DFT results

DFT-HSE06 gives KTaSeF₄ (#36) a calculated bandgap energy of 4.3 eV.

DFT-PBEsol gives β-sodium tetrathioantimonate (remark: without LO-TO splitting) a maximum zone-center phonon frequency (no LO-TO splitting) of 366 cm-1.

r2SCAN+rVV10 gives Sn(SO₄)Br₂ (#2) a magnetic moment of 0.0 μ_B/atom.

r2SCAN+rVV10 gives ScOCl (Pmmn) a vertical energy spacing from the valence band edge to the next band below of 0.12 eV, a minimum interband spacing to the next-higher band over near-edge electron states of 0.00 eV, a smallest separation ΔE_min to the next band for near-edge hole states of 0.00 eV, an electron effective mass along the lightest in-plane direction of 0.86 m0 and an in-plane electron effective mass anisotropy ratio (max/min) of 3.7.

DFT-r2SCAN predicts that the lithium calcium magnesium chloride Li₂CaMgCl₆ (#12) has a magnetic moment of 0.0 μ_B/atom.

r2SCAN+rVV10 predicts that intermetallic RbAu₄In₂ (#140) has a V/N of 23 Å3/atom. In the lab, RbAu4In2 (I4/mcm) shows a volume of 23.06 Å³/atom (293 K, diffraction).

DFT-HSE06 gives TlBiS₂ (thallium bismuth disulfide) (#160) a calculated bandgap energy of 1.1 eV. As measured, TlBiS2 (R-3m) has a band gap of 0.4 eV.

DFT-r2SCAN gives Sc₃PO₃ (#194) a magnetic moment of 0.0 μ_B/atom.